Simulation summary

r²SCAN+SOC gives orthorhombic YbAuIn2 [Cmcm] a formation energy of -0.6 eV/atom.
DFT-LDA gives Hf3Zr3GaBi2 [P-62m] (remark: doubtful: it includes the strain energy of another functional's geometry) a formation energy of -0.4 eV/atom.
vdW-DF2 gives anticotunnite dimagnesium silicide (remark: doubtful: it includes the strain energy of another functional's geometry) a formation energy of -0.1 eV/atom. Experimentally, Mg2Si (Fm-3m) has a formation enthalpy of -67 kJ/mol, or -0.23 eV/atom.
HSE06 hybrid DFT gives monoclinic CoTi2Se4 [C2/m] (remark: doubtful: it includes the strain energy of another functional's geometry) a formation energy of -1.1 eV/atom.